BLYP predicts that Fe4 Pd1 [R-3m, No. 166] has a DOS within ~0.2 eV of EF of 0.917 states/eV per atom, a spin polarisation near the Fermi level of -68.31 % and a highest spin moment of any atom of 2.718 μB.
LDA (VWN)+SOC predicts that TiSnS4 [P-3m1] (remark: doubtful: the gap is so narrow that the bands may be crossed or inverted) has a computed bandgap of 0.14 eV.
PBEsol gives ordered MnSe0.5Te0.5 [P-4m2, No. 115] (remark: not the ground state) a density of 4.831 g/cm3, a mean distance to the closest neighbouring atom of 2.564 Å, a lattice parameter along the a axis of 4.251 Å, a c of 6.018 Å and an average nearest-neighbor distance at the 4-coordinate Mn site of 2.607 Å.
PBE predicts that ScCoO3 [P63/mmc] (at 3 GPa) has a DOS within ~0.2 eV of EF of 0.495 states/eV per atom, a spin polarisation near the Fermi level of -79.90 % and a highest spin moment of any atom of 1.343 μB.
GFN1-xTB (tight binding) gives Al5NP4 [Imm2] (+1.6% uniaxial strain along [010], other dimensions held) a strain energy Es of 2.049 meV/atom and a uniaxial stress (+ tensile, − compressive) of 2.077 GPa.
PBEsol gives Sc2InGa3N6 [Pm] (-0.75% biaxial strain in the (010) plane) (remark: doubtful) a hole eff. mass (directional harmonic avg.) of 0.652 mₑ.
r²SCAN+D3(BJ) predicts that ordered NaGaS0.25Se1.75 [P3m1, No. 156] has an average volume per atom of 25.6 Å^3/atom.
r²SCAN predicts that Cd1 Sb2 Sn1 [P3m1, No. 156] has an average volume per atom of 35.3 Å^3/atom.
PBE+D3(BJ) predicts that HgMgSe2 [R3m] (remark: doubtful: it includes the strain energy of another functional's geometry) has an E_f of -0.70 eV atom⁻¹.
PBE predicts that ordered OsGe0.25Si0.75 [R3, No. 146] (-3% isotropic strain within the (11-20) plane) (remark: doubtful: the gap is so narrow that the bands may be inverted) has a hole eff. mass (directional harmonic avg.) of 1.122 mₑ.
PET-OMAD-S (machine-learned potential) predicts that C3 Hf4 N1 [Cmmm, No. 65] has a minimum optical phonon frequency ω_min at the Γ point (imaginary modes negative) of 118.4 cm^-1.
PBEsol predicts that Cu1 Na1 S1 [P4/nmm, No. 129] (+3% isotropic strain within the (001) plane) has an out-of-plane strain normal to (001) of -2.545 %.
PBE predicts that Co1 Cu2 [Fm-3m, No. 225] has a minimum optical phonon frequency ω_min at the Γ point (imaginary modes negative) of 165.5 cm^-1.
PBEsol predicts that Cs6 Sn1 Te6 Zn1 [Cm, No. 8] has an average volume per atom of 47.4 Å^3/atom.
SCAN predicts that CuAu-ordered Al0.5Ga0.5As has an average volume per atom of 22.8 Å^3/atom.
PBEsol gives Cs4PF [Pmn21] (+4.5% biaxial strain in the (001) plane, other dimensions held) a DOS within ~0.4 eV of EF of 0.333 states/eV per atom, a strain energy Es of 14.74 meV/atom and an average of the two in-plane principal stresses (tension taken as positive) of 1.131 GPa.
PBEsol gives ordered ZnS0.75Se0.25 [P3m1, No. 156] (pressurized to 3 GPa) a lattice parameter along the a axis of 3.787 Å, a c of 12.42 Å, a density of 4.700 g/cm3, a mean distance to the closest neighbouring atom of 2.306 Å, a minimum distance from S to its nearest neighbors of 2.287 Å and a longest S–neighbour distance in the first coordination sphere of 2.309 Å.
PBEsol predicts that a 2D slab of S4 Ta1 W1 has a WF of 5.88 eV.
In experiments on PbSe (Fm-3m), the band gap is 0.26 eV (NaCl type, at L). optB88-vdW predicts that rocksalt PbSe has a computed bandgap of 0.59 eV.
PBE gives rutile WO2 (+1.2% isotropic strain within the (001) plane) a strain energy Es of 6.353 meV/atom and an average of the two in-plane principal stresses (tension taken as positive) of 7.678 GPa.
LDA gives Ta3PbS6 [P63/mcm] an average volume per atom of 20.6 Å^3/atom.
PBE0 gives Cd1 In1 O4 Sc1 [R3m, No. 160] (uniaxially strained by +1.5% along [0001]) a computed minimum direct band gap of 3.219 eV.
In experiments on Al1 Sb1 (F-43m), the shear modulus is 31.9 GPa, the Young's modulus is 79.4 GPa (zincblende, isotropic polycrystal average), the C11 is 87.69 GPa (single crystal, 298 K), the C12 is 43.41 GPa (zinc blende, 300 K) and the C44 is 40.76 GPa (single crystal, 298 K). r²SCAN gives Al1 Sb1 a G_Hill of 32.34 GPa, an aggregate Young's modulus Y (VRH) of 81.34 GPa, an elastic modulus C11 of 86.12 GPa, an elastic modulus C12 of 40.80 GPa and an elastic modulus C44 of 41.05 GPa.
Measurements on unstrained K1 S2 Sn1 (R-3m) find a volume of 24.89 Å³/atom (diffraction). PET-OMat-S (machine-learned potential) predicts that K1 S2 Sn1 [R-3m, No. 166] (uniaxially strained by +2% along [0001]) has an average volume per atom of 26.3 Å^3/atom.